Computed values

## tetragonal YGe2NbO8 in I-4m2, No. 119, Fe on the Ge site (site 1 of 2), 1 in every 6 substituted
r2SCAN results
unit-cell parameter a: 6.792 Å
lattice parameter c: 6.228 Å
doped-site bond distance d_avg, averaged over the 4 nearest neighbours: 1.786 Å
volume change per atom: 0.325 %

## W2MoS4Te2, isolated sheet
LDA results
remark: doubtful
electron affinity χ: 3.64 eV

## 6R-TaS2, Pb on the Ta site (site 2 of 2), 1 in every 8 substituted
r²SCAN+rVV10 results
density of electronic states g(E) within roughly 0.4 eV on either side of the Fermi level: 0.403 states/eV per atom

## monoclinic NiCu8Al3 in C2, No. 5
HSE06 results
density of electronic states g(E) within roughly 0.4 eV on either side of the Fermi level: 0.269 states/eV per atom

## double perovskite Sr2LuBiO6
HSEsol+SOC results
theoretical energy gap between occupied and unoccupied states: 3.528 eV

## V, thin (0001)-oriented layer, t ≈ 11 Å, outermost V atoms replaced with Mn
PBEsol results
mean distance to the closest neighbouring atom: 2.381 Å
separation of the outermost nuclei along the surface normal: 9.309 Å
substituent–host NN distance in the slab: 2.113 Å

## monoclinic Sb2AsS2 in C2/m, No. 12, Cr on the Sb site (3-fold site), 1 in every 12 substituted
PBEsol results
remark: doubtful: it includes the strain energy of another functional's geometry
substitution energy E_sub: 0.59 eV

## Sr2Cu4InGe3 in P-4m2, neutral Cu vacancy (site 1 of 3), 30-atom cell, from the pure elements
AM05 results
remark: doubtful: it includes the strain energy of another functional's geometry
ΔE_f: 0.99 eV

## tetragonal SrIr2As2 in I4/mmm, No. 139
PBEsol results
frequency of the lowest Γ-point optical mode (negative values denote imaginary frequencies): 89.69 cm^-1

## monoclinic TeS2 in C2, No. 5, isolated sheet, 2 ML
HSE06+D3 results
mean distance to the closest neighbouring atom: 2.175 Å
separation of the outermost nuclei along the surface normal: 5.865 Å
mean interlayer distance: 4.326 Å

## B2 PdIn, As on the In site, 1 in every 16 substituted
r2SCAN results
density of electronic states g(E) within roughly 0.4 eV on either side of the Fermi level: 0.318 states/eV per atom

## wurtzite AlP(11-20) slab, 11.6 Å thick layer
revTPSS results
electron affinity χ: 3.89 eV

## MgVO3 in Cmcm
LDA results
m_e*: 2.04 m_e

## cubic Ta(311) slab in Im-3m, No. 229, 4.5 Å thick layer
vdW-DF2 results
density of electronic states g(E) within roughly 0.2 eV on either side of the Fermi level: 1.171 states/eV per atom

## MoNi2, thin (001)-oriented layer, ~8 Å thick ({0001} of the parent hexagonal lattice)
LDA results
density of electronic states g(E) within roughly 0.2 eV on either side of the Fermi level: 0.946 states/eV per atom

## monoclinic CaB2S4 in Cc, No. 9, neutral Ca monovacancy, calculated in a cell of 42 atoms
r2SCAN results
mean outward displacement of first-shell atoms from the defect site: 0.057 Å
max. displacement of host atoms: 0.721 Å

## tetragonal Ba2La4Sb3O2(101) slab in I4/mmm, No. 139, 9.7 Å thick layer
BEEF-vdW results
remark: doubtful: it includes the strain energy of another functional's geometry
surface energy σ: 0.69 J/m²

## Ag2AlTeSe4 in P1, Si substituting for Al, 1 in 4
HISS results
density of electronic states g(E) within roughly 0.4 eV on either side of the Fermi level: 0.296 states/eV per atom

## orthorhombic La2Sr2Zn in Fmmm, No. 69
vdW-DF-cx results
density of electronic states g(E) within roughly 0.4 eV on either side of the Fermi level: 1.281 states/eV per atom

## monoclinic BiIn3Se6(010) slab in P2_1/m, No. 11, 6.2 Å thick layer
MACE-MPA-0+D3(BJ) (machine-learned potential) results
surface energy σ: 0.63 J/m²

## TiZn3, thin (0001)-oriented layer, film thickness ~8 Å
HSE06 results
work function Φ: 3.86 eV

## monoclinic Mg3HfTi2N6 in C2/m, No. 12
LDA results
remark: doubtful: it includes the strain energy of another functional's geometry
formation energy from the elements: -1.68 eV atom⁻¹

## trigonal YTlGeBr6 in P312, No. 149, neutral Br monovacancy, calculated in a cell of 27 atoms
HSE06 results
mean outward displacement of first-shell atoms from the defect site: -0.182 Å
max. displacement of host atoms: 0.572 Å

## ScPd2AgGa2 in P-3m1
HSE12s results
density of electronic states g(E) within roughly 0.4 eV on either side of the Fermi level: 0.345 states/eV per atom

## orthorhombic Rb2PdF2Cl2 in Pmm2, No. 25, neutral F monovacancy, supercell size: 28 atoms, reference: pure elements
LDA results
remark: doubtful: it includes the strain energy of another functional's geometry
ΔE_f: 4.41 eV

## orthorhombic ZrPtNi2Pd2 in Imm2, No. 44
EAM (force field) results
remark: doubtful: the cell and its end members may not have kept one structure
ΔH_mix relative to ZrPtNi4 (F-43m) and ZrPtPd4 (F-43m): 73.66 meV atom⁻¹

## orthorhombic Pt2Cu3Zn3 in Pmmm, No. 47, neutral Cu-on-Pt antisite defect, supercell size: 32 atoms, reference: pure elements
PBEsol results
ΔE_f: 1.19 eV

## Cu2GeS3 in Cmc21
PBEsol results
theoretical widest gap in the density of states around E_F: 0.349 eV
theoretical energy gap between occupied and unoccupied states: 0.349 eV
measured: Cu2GeS3 (Cc): band gap 1.65 eV (powder, 295 K, quantum-efficiency edge)

## rhombohedral MoPd2(0001) slab in R-3m, No. 166, 13.5 Å thick layer
LDA (VWN) results
remark: doubtful: it includes the strain energy of another functional's geometry
surface energy σ: 1.52 J/m²

## rhombohedral NiCu8Ga6(10-11) slab in R-3, No. 148, 11.0 Å thick layer
LDA results
theoretical band gap E_g: 0.00 eV

## trigonal In4Ga2AsSb5 in P3m1, No. 156, Hg on the In site (site 2 of 4), 1 in every 12 substituted
r²SCAN+rVV10 results
theoretical energy gap between occupied and unoccupied states: 0.000 eV

## hexagonal Gd2O3 in P-3m1, Sr substituting for Gd, 1 in 12
HSE06 results
theoretical widest gap in the density of states around E_F: 5.092 eV
theoretical energy gap between occupied and unoccupied states: 0.000 eV
net magnetic moment of the simulation cell (spin only): 76 μ_B
maximum site-projected spin moment: 6.918 μ_B
measured: undoped Gd2O3 (Ia-3): band gap 5.2 eV